Simulation summary

formula, symmetry, system, measured, functional, mean atomic volume [A^3/atom]
K2NiF4-type Rb₂ZnF₄, -, -, -, r2SCAN, 16.7
SnPtS4, P3m1, -3% biaxial strain in the (0001) plane, -, r2SCAN+rVV10, 20.5
ZrIr₇, Fm3̄m, uniaxially strained by -1% along [110], -, GFN1-xTB (tight binding), 16.4
FePd4Ni4, I4/mmm, -3% biaxial strain in the (110) plane, -, r2SCAN, 12.5
LiGaSnSe₄, Aem2, -, -, PBEsol, 25.6
C₃H₉Br₂ITe, C2/c, -, -, PBEsol, 16.9
merenskyite (PdTe₂), -, biaxially strained by -1.5% in the (101̄0) plane, "unstrained PdTe2 (P-3m1): volume = 23.90 Å³/atom (113 K, diffraction)", PBEsol, 23.7
ZnPd₂In, Fm3̄m, -, -, vdW-DF-cx, 15.8
Sc₄CoCu₃, P4/mmm, -, -, PBEsol, 16.1
V₅RuSi₂, P4̄m2, -, -, PBEsol, 12.5
KVN2, Fd-3m, -, -, PBEsol, 17.3
La₃CuZrS₇, P6₃, biaxially strained by -1.2% in the (101̄0) plane, -, PET-MAD-S 1.6 (machine-learned potential), 23.7